Simulation summary

LDA gives SnMgLi2Te4 (I-4) a calculated VBM–CBM gap of 1.09 eV. r2SCAN predicts that Pb2SiGe2 (Cm) has a calculated VBM–CBM gap of 0.00 eV. HSE06 predicts that ReRb2CsO4 (I-4) (-3.6% strain applied along the [110] axis) has a calculated VBM–CBM gap of 3.29 eV. HISS predicts that BiCdI (P2_1/m) has a calculated VBM–CBM gap of 1.09 eV. r2SCAN gives Al6TiNi3Pt2 (Amm2) (+2.25% strain applied along the [100] axis) a calculated VBM–CBM gap of 0.00 eV. PBEsol predicts that Sn2Si3 (Imma) (with the lattice vectors of Ge2Si3) has a calculated VBM–CBM gap of 0.00 eV. r2SCAN predicts that HfSnPt2S8 (P2/m) (remark: doubtful: the gap is so narrow that the bands may be crossed or inverted) has a calculated VBM–CBM gap of 0.05 eV. DSH predicts that C16H6Cl2N4 (P21/c) (at 1.5 GPa) has a calculated VBM–CBM gap of 2.99 eV. HSE06 gives CdCu2GeS4 (Ama2) a calculated VBM–CBM gap of 0.00 eV. As measured, CdCu2GeS4 (orthorhombic wurtzite-like, Pmn21) has a band gap of 2.05 eV (quoted from earlier experiment). HSE06 gives Cu2Ni4Co (C2/m) (remark: doubtful: the cell isn't fully relaxed) a calculated VBM–CBM gap of 0.00 eV. DD-PBE0 predicts that Zn2PN3 (Cmce) has a calculated VBM–CBM gap of 2.81 eV. Experiment gives Zn2PN3 (Cmc21) a band gap of 3.8 eV (powder, 295 K, diffuse reflectance). HSE06 predicts that AgBr3 (R-3m) has a calculated VBM–CBM gap of 1.56 eV. rev-vdW-DF2 gives Bi2Ag3Na3 (R-3m) a calculated VBM–CBM gap of 0.19 eV. GAM predicts that Co3MoSi4 (R3) has a calculated VBM–CBM gap of 0.00 eV. vdW-DF2 gives Ti2PdNi3Al2 (P3m1) (-2% uniaxial strain along [1-100]) a calculated VBM–CBM gap of 0.00 eV. HSE06 predicts that TiV4Mo (Cmmm) has a calculated VBM–CBM gap of 0.00 eV.